Calculated properties

AlBNAs (P-6m2) by PBE+D3(BJ) (remark: doubtful) => shear modulus (Hill average) 48.85 GPa, Young's modulus (Hill average) 121.6 GPa, elastic constant C11 411.4 GPa, elastic constant C12 148.8 GPa, elastic constant C13 2.42 GPa, elastic constant C33 32.63 GPa
Al2As2InSb (Imm2), -3% axial strain in the [001] direction by DFT (PBEsol) => volume 26 Å³ per atom
N2NbV (P6_3/mmc) by DFT (PBE) => density of states within about 0.2 eV of the Fermi level 0.304 states/eV per atom
NZr (P6_3/mmc) by DFT (PBEsol) => density of states within about 0.2 eV of the Fermi level 0.265 states/eV per atom, mean Fermi velocity 4.826 10⁵ m/s
CuO2Pb (P4/nmm), (001) in-plane biaxial strain of -0.8% by DFT-LDA => volume 14 Å³ per atom
BiHf2Pb2Sr2 (Cc), [001], [010] shear strain component = +3% by rev-vdW-DF2 => density of states within about 0.4 eV of the Fermi level 0.721 states/eV per atom
rutile-type O2Si by DFT-LDA => density 4.372 g/cm³, mean distance to the nearest neighbour 1.750 Å, lattice constant a 4.146 Å, lattice constant c 2.656 Å, shortest distance from Si to another atom 1.750 Å [measured: density = 4.289 g/cm³ (stishovite), a = 4.18, c = 2.667 Å (diffraction)]
NiAl2 (I4/mmm) by DFT (PBE) => volume 13 Å³ per atom